First-principles data

Formula, Space group, Case, Functional, Remark, Result, measured
O4 Sn1 Zr1, P2/c, "temperature: 300, grain: 20", DFT-r2SCAN, -, "κph ∥ c (300 K, BTE, r2SCAN) 13.76 W m⁻¹ K⁻¹", -
Ag2 Co1 Cu1 O4, P2/m, -, DFT-HSE06, -, theoretical direct gap Eg^dir 1.66 eV; theoretical band gap with SOC 1.40 eV, -
C1 Ge1 Hf3, Cmcm, -, DFT-r2SCAN, -, volume per atom 16.7 Å³/atom, -
In1 O2 Sn1, R-3m, (01-15) slab, DFT-r2SCAN, -, work function 4.24 eV, -
tin disulfide, Pa-3, -, r2SCAN+rVV10, -, magnetization M 0.00 Bohr magnetons per atom, -
Ir1 Te2 Th3, P4/mmm, -, r2SCAN+rVV10, the magnetic order is undecided, magnetization M 0.19 Bohr magnetons per atom, -
Sr3Al2O6, R-3m, -, DFT-r2SCAN, -, formation energy -3.18 eV per atom, "Sr3Al2O6 (Pa-3): formation enthalpy = -3544.7 kJ/mol, or -3.3398 eV/atom (298 K)"
Li4 Sn3, Immm, -, DFT-r2SCAN, -, volume per atom 20.0 Å³/atom, -
Cd4 S5 Zn1, R3m, -, HSE06+D3, -, magnetization M 0.00 Bohr magnetons per atom, -
L10 PdZn, P4/mmm, -, linear response in r2SCAN, -, electron-phonon coupling strength 0.18, -
rhombohedral Ni3Se2, R32, -, "r2SCAN, from the Fermi surface", -, ⟨ħω_p⟩ 3.28 eV, -
TlBiSe2, R-3m, (0001) surface, r2SCAN+rVV10, -, surface energy per unit area 0.34 J/m^2, -
chalcopyrite MgSiP2, I-42d, temperature: 300, DFT-r2SCAN, -, "κph ∥ c (300 K, BTE, r2SCAN) 26.06 W m⁻¹ K⁻¹", -
SrPd4Sb2, P42/mnm, (201) surface, DFT-r2SCAN, -, surface energy per unit area 0.91 J/m^2, -
TiMoN2, P63/mmc, -, DFT-r2SCAN, -, formation energy -1.04 eV per atom, -
Cd1 Mg1 Se4 Zn2, I-42m, -, r2SCAN+rVV10, -, "lattice contribution to the thermal conductivity at 300 K, maximized over direction (Boltzmann equation, r2SCAN functional) 7.31 W m⁻¹ K⁻¹", -
zinc-blende mercury telluride, -, -, DFT-PBEsol, -, volume per atom 34.5 Å³/atom, volume = 33.70 Å³/atom (diffraction)
Ga1 Y2, Pnma, (210) slab, r2SCAN+rVV10, -, work function 3.60 eV, -
O5 Sc2 Sr2, Cmce, (131) slab, DFT-r2SCAN, perhaps lowered by a distortion, surface energy per unit area 0.90 J/m^2, -
Ga1 N1 O1 Zn1, Pmc21, -, DFT-r2SCAN, -, "lattice contribution to the thermal conductivity at 300 K, maximized over direction (Boltzmann equation, r2SCAN functional) 43.23 W m⁻¹ K⁻¹; r2SCAN isotope effect P = (κ_pure − κ_nat)/κ_nat on the lattice thermal conductivity at 300 K 4.5 %", -
Ge1 Se1 Te1, P21/m, -, Boltzmann equation in r2SCAN+rVV10, -, "off-diagonal share of the lattice thermal conductivity at 300 K from r2SCAN Boltzmann transport 4.85 %; mean phonon Γ/ω (r2SCAN+vdW, 300 K) 3.0 %", -
YSb(PO4)2, I-4m2, (310) surface, DFT-r2SCAN, -, surface energy per unit area 0.61 J/m^2, -
pyroxene-type BiGaO3, -, -, "derived from AMSET without the carriers' screening of phonons (r2SCAN's bands fitted to HSE06's, with spin-orbit coupling), and from the phonons' Boltzmann equation (r2SCAN)", -, maximum p-type thermoelectric figure of merit at 600 K (κL scaled from 300 K) 0.106, -
Bi2 S6 Sr5 Te2, P-3m1, -, r2SCAN+rVV10, -, "lattice thermal conductivity along the a axis at 300 K from the Boltzmann transport equation with r2SCAN 3.44 W m⁻¹ K⁻¹; lattice thermal conductivity along the b axis at 300 K (BTE, r2SCAN) 3.44 W m⁻¹ K⁻¹; κph ∥ c (300 K, BTE, r2SCAN) 0.81 W m⁻¹ K⁻¹; phonon mean free path at 50% cumulative lattice thermal conductivity at 300 K (BTE, r2SCAN) 20.5 nm; isotopically pure average lattice thermal conductivity at 300 K (r2SCAN, BTE) 2.58 W m⁻¹ K⁻¹; Γ_4ph/Γ_total of heat-carrying phonons at 300 K (r2SCAN, BTE) 8.2 %", -
YInO3, Pnma, -, DFT-HSE06, -, volume per atom 12.9 Å³/atom, YInO3 (P63cm): volume = 13.86 Å³/atom (diffraction)
As1 I1 O5, Cc, -, "HSE06, with r2SCAN's spin-orbit correction", -, theoretical photodiode Eg 3.89 eV, -
Bi2 O11 Te4, C2/c, -, r2SCANh, -, electronic dielectric constant 4.79; lowest zone-center optical phonon frequency 27 cm-1; highest Γ-point phonon frequency including LO–TO splitting 804 cm-1, -
La1 Sc1 Zn4, P6/mmm, -, DFT-r2SCAN, -, volume per atom 20.2 Å³/atom, -
Al10 Nd1 Rh2, Cmcm, -, DFT-r2SCAN, -, shear modulus μ 76 GPa; Young's modulus 188 GPa, -
Li2ZnNb4O12, P1, -, "r2SCAN, of the electrons alone, at long wavelengths", -, linear birefringence 0.060; refr. index 2.247, -
Ag1 Dy1 Te2, P-421m, -, DFT-r2SCAN, -, "lattice thermal conductivity along the a axis at 300 K from the Boltzmann transport equation with r2SCAN 1.01 W m⁻¹ K⁻¹; lattice thermal conductivity along the b axis at 300 K (BTE, r2SCAN) 1.01 W m⁻¹ K⁻¹; κph ∥ c (300 K, BTE, r2SCAN) 1.02 W m⁻¹ K⁻¹; phonon mean free path at 50% cumulative lattice thermal conductivity at 300 K (BTE, r2SCAN) 27.5 nm; isotopically pure average lattice thermal conductivity at 300 K (r2SCAN, BTE) 1.01 W m⁻¹ K⁻¹; 4ph share of heat-carrying phonon scattering at T = 300 K in r2SCAN 12.7 %", -
Mo1 Nb3, Fm-3m, -, DFT-PBEsol, -, electron-phonon-coupling-weighted log-average phonon energy 15.7 meV; defect-free London length λL 29 nm; coherence length ξ of the defect-free superconductor 131 nm; Fermi-surface variation of the superconducting energy gap Δ 31 %; λ × mean-squared phonon energy 259 meV², -